Computed values

According to DFT (PBEsol), CaPdO3 (calcium palladium oxide) (P6322, #182) has an E_form of -1.59 eV per atom.
According to DFT (r2SCAN), TiCdGa2 intermetallic (P4/mmm, #123) has an E_form of -0.25 eV per atom.
At the DFT (r2SCAN) level, MoFe2GaN (P4/mmm) shows an E_form of -0.17 eV per atom.
Measurements on YAu2 (I4/mmm) find a formation enthalpy of -253.8 kJ/mol (high-temperature direct synthesis calorimetry). According to optB88-vdW, YAu2 intermetallic (I4/mmm, #139) has an E_form of -0.95 eV per atom.